Simulation summary

Experimentally, Na2CO3 (C2/m) has a static permittivity of 8.75 (291 K, dielectric measurement at 200 kHz). When Na2CO3 in C2/c is calculated with r2SCAN, the ε(0) is 5.0.